DFT results

Crystal & Space group & System & Functional & Remark & Result & expt. \\
\hline
Rb3NaW2O8 & P-3m1 & P substituting for O (2-fold site), 1 in 16 & DFT-HSE06 & - & calculated widest gap near the Fermi level 2.214 eV; calculated gap between filled and empty levels 1.386 eV; net spin moment of the cell 1 μB; largest spin moment on one atom 0.439 μB & - \\
KCeSiS4 & #4 & - & HSE03 & doubtful & calculated widest gap near the Fermi level 2.898 eV & band gap = 2.68 eV (powder, diffuse reflectance) \\
ordered In0.375Ga0.625Se & #156 & Ga-site Pb (site 4 of 5), sublattice concentration 1/15 & DD-PBE0 & doubtful & calculated widest gap near the Fermi level 0.281 eV; net spin moment of the cell 1 μB & - \\
Ta2O5 & Cmmm & Gd substituting for Ta, 1 in 12 & DFT-HSE06 & - & calculated widest gap near the Fermi level 2.725 eV; calculated gap between filled and empty levels 0.839 eV; net spin moment of the cell 5 μB; largest spin moment on one atom 6.774 μB & Ta2O5 (phase not stated): band gap = 4.0 eV (n-type) \\
BaFe2B2O7 & #155 & - & DFT-HSE06 & not the ground state & calculated widest gap near the Fermi level 3.855 eV; calculated gap between filled and empty levels 3.855 eV; largest spin moment on one atom 4.179 μB & - \\
BeZnTe2 & #115 & neutral Be antisite on the Te site, calculated in a cell of 32 atoms & revPBE0 & - & calculated widest gap near the Fermi level 1.523 eV; calculated gap between filled and empty levels 1.523 eV; net spin moment of the cell 2 μB; largest spin moment on one atom 0.440 μB & - \\
2H-BaNiO3 & #194 & Ni-site Rh, sublattice concentration 1/6 & DFT-HSE06 & doubtful & calculated widest gap near the Fermi level 1.925 eV & - \\
ordered Mg0.625Zn0.375O & #22 & neutral Mg vacancy (site 1 of 3), calculated in a cell of 32 atoms & DFT-PBEsol & doubtful: the moment doesn't fit the electron count, so bands are partly filled on this k-mesh & calculated widest gap near the Fermi level 2.705 eV; calculated gap between filled and empty levels 0.000 eV & - \\